| formula | symmetry | system | method | remark | result | observed |
|---|---|---|---|---|---|---|
| ZrAg5 | P4/mmm | Cd replacing Ag (site 3 of 3), 1 in every 20 substituted | DFT (r2SCAN) | - | density of electronic states g(E) within roughly 0.4 eV on either side of the Fermi level 0.486 states/eV per atom | - |
| Sb2SSe2 | R-3m | - | HSEsol | - | computed electronic band gap 0.31 eV | Sb2SSe2 (alloy, Pnma): band gap 1.25 eV (nanostructure, optical absorption) |
| (001) Nb6Mo5Cu surface | Immm | t_film = 13.5 Å | DFT-PBEsol | - | specific surface energy 2.92 J/m2 | - |
| InSbS4 | P2/m | two-dimensional structure, 3 ML | rev-vdW-DF2 | - | electron affinity χ 6.27 eV | - |
| Nb4Co4SiGe3 | P-43m | - | hybrid DFT (HSE06) | - | elastic Debye temperature θD 517.6 K | - |
| Co4Pt3 | I4/mmm | - | DFT-PBEsol | - | atomic volume 12.6 Å3/atom | - |
| ordered GeS0.25Se0.75 | P21/m | two-dimensional structure, 1 ML | r²SCAN+rVV10 | doubtful: it relaxed to a cell whose proportions differ from the given one's by over 8% | cleaving energy 0.46 J/m2 | - |
| Ag3Al5 | P-4m2 | - | hybrid DFT (HSE06) | - | density of electronic states g(E) within roughly 0.4 eV on either side of the Fermi level 0.325 states/eV per atom | - |
| ZnGa4As4S | R3m | - | MACE-MPA-0 (machine-learned potential) | - | ΔEf -0.43 eV/atom | - |
| ScIn2Hf4N7 | C2/m | neutral missing Hf atom (site 1 of 2), 28-atom simulation cell | DFT (r2SCAN) | - | mean outward NN displacement Δr around the defect 0.138 Å; greatest distance moved by any host atom 0.209 Å | - |
| VSnS4 | Imma | - | hybrid DFT (HSE06) | - | computed electronic band gap 0.00 eV | - |
| rock-salt neodymium phosphide | - | - | BEEF-vdW | - | largest atomic spin magnetic moment 2.911 μ_B | ordered moment 1.8 μB (cubic, for Nd, 4.2 K) |
| Mn4Co5Ni | P4/mmm | - | r²SCAN+rVV10 | - | density of electronic states g(E) within roughly 0.4 eV on either side of the Fermi level 0.822 states/eV per atom; spin polarisation in the vicinity of the Fermi level 14.32 %; largest atomic spin magnetic moment 3.273 μ_B | - |
| (110) CaZnSn surface | F-43m | t_film = 11.7 Å | DFT-PBEsol | - | work function φ 3.71 eV | - |
| ordered Ba0.5Sr0.5Zr0.5Ti0.5O3 | F-43m | - | DFT-PBEsol | doubtful: the cell and its end members may not have kept one structure | enthalpy of mixing ΔH_mix from the Fm-3m end members Ba2ZrTiO6 and Sr2ZrTiO6 3.496 meV/atom | - |
| PbBiVO5 | P-1 | neutral missing Bi atom, 32 atoms per supercell, pure elements as reference | DFT-PBEsol | - | E_f 5.72 eV | - |
| Sc6GeAs2Te3 | P-1 | neutral missing Te atom (site 1 of 2), 36-atom simulation cell | HISS | - | density of electronic states g(E) within roughly 0.4 eV on either side of the Fermi level 0.325 states/eV per atom | - |
| RbKMgSnTe4 | I222 | - | hybrid DFT (HSE06) | - | ΔEf -0.87 eV/atom | - |
| ScGe2Sb3Te8 | Cm | two-dimensional structure, 1 ML | hybrid DFT (HSE06) | doubtful | electron affinity χ 4.42 eV | - |
| C11b molybdenum digermanide | - | - | SCAN+rVV10 | - | density of electronic states g(E) within roughly 0.2 eV on either side of the Fermi level 0.157 states/eV per atom; Fermi velocity averaged over the Fermi surface 4.213 10⁵ m/s | - |
| barium orthogermanate (Ba2GeO4) | P21/m | - | MACE-MPA-0 (machine-learned potential) | - | ΔEf -2.55 eV/atom | - |
| ordered HfSe1.8Te0.2 | P3m1 | Sb replacing Se (site 1 of 9), 1 in every 27 substituted | DFT (r2SCAN) | doubtful: it includes the strain energy of another functional's geometry | substitution energy 2.98 eV | - |
| CaLaSi2 | - | (001) film, about 13 Å thick (on the ordered crystal's own axes) | DFT-PBEsol | - | density of electronic states g(E) within roughly 0.2 eV on either side of the Fermi level 0.482 states/eV per atom | - |
| (100) YNiGe2 surface | Cmcm | t_film = 4.0 Å | DFT (LDA) | - | density of electronic states g(E) within roughly 0.2 eV on either side of the Fermi level 0.774 states/eV per atom | - |